In4N2PAs (space group No. 111) was studied in DFT (PBEsol), where its atomic volume equals 20.5 Å³ per atom.
Within hybrid DFT (HSE06), GaZnLa (space group No. 44) is found to have an atomic volume of 22.8 Å³ per atom.
Within HISS, AgAuCuSbTe4 (space group P222) is found to have an atomic volume of 27.6 Å³ per atom.
Within N12, SnMo3 (space group No. 123) is found to have an atomic volume of 16.5 Å³ per atom.
Within PET-MAD-S 1.6 (machine-learned potential), Ag2CuAu3 (space group No. 12) (+3% strain applied along the [010] axis) is found to have an atomic volume of 16.7 Å³ per atom.
Within DFT (PBEsol), CdMg2CaO4 (space group No. 65) ((001) plane strained biaxially by +1.5%) is found to have an atomic volume of 11.8 Å³ per atom.
WTaS3Te (space group No. 156) (+2% strain applied along the [1-100] axis) was studied in HSE06+D3(BJ), where its atomic volume equals 19.1 Å³ per atom.
Within HSE06+D3(BJ), CrIrS (space group Cmcm) is found to have an atomic volume of 15.3 Å³ per atom.
Within PET-OMat-S (machine-learned potential), CrRb2Cl4 (space group No. 139) is found to have an atomic volume of 29.7 Å³ per atom. In experiments on it, the volume is 29.78 Å³/atom (diffraction).
In2MgCa (space group No. 225) was studied in r²SCAN+D3(BJ), where its atomic volume equals 24.6 Å³ per atom.
Within rVV10, SeAsPO6F2 (space group No. 143) is found to have an atomic volume of 13.9 Å³ per atom.
Within SCAN+rVV10, Nb2O3 (space group No. 15) is found to have an atomic volume of 11.2 Å³ per atom.
In2SeBrCl3 (space group No. 42) was studied in DFT (r2SCAN), where its atomic volume equals 32.0 Å³ per atom.
Within DFT (r2SCAN), ZnCd3Al4As4O4 (space group P1) is found to have an atomic volume of 18.1 Å³ per atom.
LaNiRuGe2 (space group I-4m2) was studied in DFT (PBEsol), where its atomic volume equals 17.6 Å³ per atom.
In2Al2PBi3 (space group No. 115) was studied in DFT (PBEsol), where its atomic volume equals 31.6 Å³ per atom.
Ga2IrRu3Ca4Si2 (space group No. 42) was studied in PET-MAD-S 1.6 (machine-learned potential), where its atomic volume equals 21.0 Å³ per atom.
Ru2Cu3 (space group I4/mmm) was studied in DFT (PBEsol), where its atomic volume equals 12.3 Å³ per atom.
Within hybrid DFT (HSE06), GaAlTe3 (space group No. 9) ((100) plane strained biaxially by -1%) is found to have an atomic volume of 31.9 Å³ per atom.
Within vdW-DF-cx, CaInBi2 (space group C2/m) is found to have an atomic volume of 29.3 Å³ per atom.
Within HSEsol, 10H-SiC (space group P3m1) (at 12 GPa) is found to have an atomic volume of 9.7 Å³ per atom. Measurements on SiC (P3m1) at ambient pressure find a volume of 10.34 Å³/atom (diffraction).
ordered CdS0.5Se0.5 (space group No. 141) ((001) plane strained biaxially by -1.5%) was studied in DFT (r2SCAN), where its atomic volume equals 21.2 Å³ per atom.
BaS3 (space group Aea2) (-2.4% uniaxial strain along [010]) was studied in DFT (LDA), where its atomic volume equals 25.9 Å³ per atom. When unstrained BaS3 (P21212) is measured, the volume is 24.16 Å³/atom (diffraction).
Co2SrGe2 (space group No. 139) was studied in PBEsol+U, where its atomic volume equals 17.0 Å³ per atom.